First-principles data

AlAs6B5 (P-62m) | HSE03 | calculated band gap 0.7 eV
calcite-type BGaO3, (0001) plane strained biaxially by +3% | PBE0@PBE | calculated band gap 5.7 eV
TaNbSb2 (Imm2) | HSEsol | calculated band gap 0.0 eV
O4SiZr (F-43m), pressure: 1.5 GPa | GW (G₀W₀@PBE) | calculated band gap 7.0 eV; vs measured: O4SiZr (amorphous) at ambient pressure: band gap = 6.0 eV
AsGa2InP2 (Imm2), +2.4% axial strain in the [100] direction | PBEsol | calculated band gap 0.7 eV
ordered In0.5Ga0.5Se, 2D sheet | HSE06 | calculated band gap 2.3 eV
Rb3PBr6 (Fm-3m), at 1 GPa | HSE06 | calculated band gap 3.2 eV
O8Si3Zr (C2) | HSE06 | calculated band gap 7.0 eV
Ba3S6W (Fm-3m) | HSE06@PBE | calculated band gap 1.0 eV
B2 CoAl (Pm-3m) | WC+SOC | calculated band gap 0.0 eV; vs measured: band gap = 0 eV (metallic, no gap)
BiSbSe3 (Pmc21) | HSE06@PBE | calculated band gap 1.3 eV
ordered GaP0.375As0.375Sb0.25 (Pm), shear strain of +5.4% between the [001] and [010] directions | PBEsol (remark: doubtful: the gap is so narrow that the bands may be crossed or inverted) | calculated band gap 0.1 eV
ordered In0.5Ga1.5O3 (R3), +1.5% axial strain in the [0001] direction | GW (G₀W₀@PBE) | calculated band gap 3.7 eV; vs measured: In0.5Ga1.5O3 (alloy, monoclinic beta-Ga2O3 type (dominant), C2/m): band gap = 4.55 eV (film)
PtS4Ti (P2/m), in the unit cell of HfPtS4 | GW (G₀W₀@PBE) | calculated band gap 1.1 eV
CO4Si (P2) | r2SCAN+rVV10 | calculated band gap 7.2 eV
beta-Mg2P2O7 (C2/m), +0.8% biaxial strain in the (001) plane | PBE+D3(BJ) | calculated band gap 5.4 eV
ordered Ge0.375Si0.625 (Cm), pressure: 8 GPa | HSE06@PBE | calculated band gap 0.7 eV
AlRu2Ti (P4/mmm), +1% axial strain in the [001] direction | PBEsol | calculated band gap 0.0 eV
GaAl2AsSb2 (Imm2), at 6 GPa | GW (G₀W₀@PBE) | calculated band gap 1.4 eV
Bi2O3 (R-3c) | WC | calculated band gap 2.1 eV; vs measured: Bi2O3 (α): band gap = 2.85 eV (indirect)
BaNbO4Sr (I4mm) | PBE | calculated band gap 0.0 eV
TiZrS4 (P-3m1), -2.4% biaxial strain in the (0001) plane | r2SCAN | calculated band gap 0.4 eV
MgO (Fm-3m) | PBEsol+D3(BJ) | calculated band gap 4.7 eV; vs measured: band gap = 7.5 eV (rocksalt, approximate value)
O2SnZn (P4mm) | HSE06@PBE | calculated band gap 2.4 eV
InNi2O6Sb (R3), (0001) biaxial strain, ε∥ = +3%, ε⊥ = 0 | PBE (remark: doubtful: the gap is so narrow that the bands may be crossed or inverted) | calculated band gap 0.1 eV
2H-CSi | HSE06@PBE | calculated band gap 3.2 eV; vs measured: band gap = 3.2 eV (2H)
Ni3Pd (C2/m) | revPBE | calculated band gap 0.0 eV
CdClHO (P63mc) | HSE06@PBE | calculated band gap 3.8 eV
ordered WS0.25Se1.75 (Pm) | GFN1-xTB (tight binding) | calculated band gap 1.3 eV
Bi2GeSnTe5 (R3m) | vdW-DF-cx (remark: doubtful: the gap is so narrow that the bands may be crossed or inverted) | calculated band gap 0.1 eV
wurtzite AlAs (P63mc) | GW (G₀W₀@PBE) | calculated band gap 2.4 eV; vs measured: AlAs (zincblende, F-43m): band gap = 2.15 eV (298 K)
AgCl2Cu (R3m) | PBEsol | calculated band gap 0.6 eV